Benchmark for Tutton salt Rb2Co(SO4)2·6H2O

Density: calculated: r2SCAN+U 2.58 g/cm³ | lab: 2.56 g/cm³ (monoclinic, 288 K)
Volume: calculated: r2SCAN+U 11 Å³/atom | lab: 11.07 Å³/atom (293 K, diffraction)